Crystal	Symmetry	System	Method	Remark	Result	measured
MoNb2Ti	#225	Sn on the Nb site, 1 out of 32	PBEsol	-	density of states within about 0.4 eV of the Fermi level 1.282 states/eV per atom	-
AlMoTa2N2	#11	-	HSE06	-	density of states within about 0.4 eV of the Fermi level 0.287 states/eV per atom	-
Mg2Pt4AlSi3	P-4m2	neutral Al vacancy, 40-atom cell	PBEsol	-	density of states within about 0.4 eV of the Fermi level 0.397 states/eV per atom	-
Ni2Ge	#194	Pd on the Ge site, 1 out of 12	LDA	-	density of states within about 0.4 eV of the Fermi level 0.625 states/eV per atom	-
In5AlN4As2	P3m1	neutral N vacancy (site 1 of 4), 36-atom cell	r²SCAN	-	density of states within about 0.4 eV of the Fermi level 0.190 states/eV per atom	-
Ga2InMg9	#123	-	r2SCAN-L	-	density of states within about 0.4 eV of the Fermi level 0.395 states/eV per atom	-
NbZr3HfN5	#160	neutral B at an interstitial site, supercell size: 30 atoms	r²SCAN	-	density of states within about 0.4 eV of the Fermi level 0.294 states/eV per atom	-
TaNbCo3Al3	P4mm	Ni substituting for Co (next to 4 Al, 4 Co and 4 Ta), 1 in 12	PBEsol	-	density of states within about 0.4 eV of the Fermi level 0.841 states/eV per atom; spin polarisation near the Fermi level 0.93 %; net spin moment of the cell 2.357 μB; largest spin moment on one atom 0.352 μB	-
Co3FeSr4N8	#8	-	optPBE-vdW	-	density of states within about 0.4 eV of the Fermi level 0.653 states/eV per atom; energy of mixing from SrFeN2 and SrCoN2 in the Cmce structure -5.864 meV/atom	-
AlCu2Hf	#194	-	HSE06	-	density of states within about 0.4 eV of the Fermi level 0.270 states/eV per atom	-
AlCuCa	#139	neutral interstitial Cu, supercell size: 30 atoms	r2SCAN+rVV10	-	density of states within about 0.4 eV of the Fermi level 0.339 states/eV per atom	-
γ-Nb4N3	-	Mg on the Nb site (5-fold site), 12.5% Mg substitution	r2SCAN-L	-	density of states within about 0.4 eV of the Fermi level 0.368 states/eV per atom	-
SnInAg2Te4	#121	Al on the Sn site, 1 out of 4	r²SCAN	-	density of states within about 0.4 eV of the Fermi level 0.207 states/eV per atom	-
Ga5Cu6Sc3	#12	neutral missing Sc atom (12-fold site), supercell size: 28 atoms	HISS	-	density of states within about 0.4 eV of the Fermi level 0.340 states/eV per atom	-
Rh2Ni2AsP	P4mm	-	HSE06	-	density of states within about 0.4 eV of the Fermi level 0.108 states/eV per atom	-
TiNiAg	I4mm	Au substituting for Ni, 1 in 9	r²SCAN	-	density of states within about 0.4 eV of the Fermi level 0.472 states/eV per atom	-
La3CaSe4	#65	P on the Se site (next to 2 Ca and 4 La), 1 out of 16	HSE06	-	density of states within about 0.4 eV of the Fermi level 0.389 states/eV per atom	-
Zn10PdNi	#44	-	WC	-	density of states within about 0.4 eV of the Fermi level 0.285 states/eV per atom	-
HfTiTe4	P2/m	Bi substituting for Hf, 1 in 4	TASK	-	density of states within about 0.4 eV of the Fermi level 0.222 states/eV per atom	-
NbMo5	C2/m	neutral Mo-on-Nb antisite, 36-atom cell	r²SCAN	-	density of states within about 0.4 eV of the Fermi level 0.538 states/eV per atom	-
Fe4Co3Pd	I4/mmm	Ni substituting for Co (next to 4 Co and 8 Fe), 1 in 12	r²SCAN	doubtful: it relaxed to a cell whose proportions differ from the given one's by over 8%	density of states within about 0.4 eV of the Fermi level 0.644 states/eV per atom; spin polarisation near the Fermi level -59.11 %; net spin moment of the cell 71.22 μB; largest spin moment on one atom 3.180 μB	-
ordered Ta0.5Nb0.5Mo5	#12	-	PBEsol	-	density of states within about 0.4 eV of the Fermi level 0.559 states/eV per atom; shear modulus (Hill average) 121.9 GPa; Young's modulus (Hill average) 317.4 GPa; highest zone-centre vibration of the computed cell 255.9 cm⁻¹; energy of mixing from TaMo5 and NbMo5 in the P-3m1 structure -0.107 meV/atom; Poisson's ratio (Hill average) 0.302	-
L10 CuAu	#123	W on the Cu site, 1 out of 16	HSE06	-	density of states within about 0.4 eV of the Fermi level 0.291 states/eV per atom	-
Ni5As	#12	Sb on the As site, 1 out of 6	r2SCAN+rVV10	-	density of states within about 0.4 eV of the Fermi level 1.251 states/eV per atom	-
Pb4ZnNi2	#12	-	HISS	-	density of states within about 0.4 eV of the Fermi level 0.339 states/eV per atom	-
V5S8	C2/m	-	r²SCAN	-	density of states within about 0.4 eV of the Fermi level 0.498 states/eV per atom; spin polarisation near the Fermi level 17.62 %; largest spin moment on one atom 1.698 μB	ordered moment 1.5 μB (for V, neutron diffraction)
WMo3Ge5Si3	P4mm	-	r²SCAN	-	density of states within about 0.4 eV of the Fermi level 0.162 states/eV per atom	-
trigonal BaSi2	P-3m1	neutral C interstitial, 27-atom cell	r²SCAN	-	density of states within about 0.4 eV of the Fermi level 0.337 states/eV per atom	-
Gd3MgO	#166	Cd on the Mg site, 1 out of 6	PBEsol	-	density of states within about 0.4 eV of the Fermi level 1.202 states/eV per atom; spin polarisation near the Fermi level -0.53 %; net spin moment of the cell 0.115 μB; largest spin moment on one atom 6.969 μB	-
fcc Ir	Fm-3m	neutral Ir vacancy, 27-atom cell	PBEsol	-	density of states within about 0.4 eV of the Fermi level 0.991 states/eV per atom	-
ScRh2PtB	P2/m	Zn substituting for Pt, 1 in 6	PBEsol	-	density of states within about 0.4 eV of the Fermi level 0.247 states/eV per atom	-
PtV3S7Te	#160	-	rMGGAC	-	density of states within about 0.4 eV of the Fermi level 0.495 states/eV per atom; spin polarisation near the Fermi level 51.09 %; largest spin moment on one atom 1.468 μB	-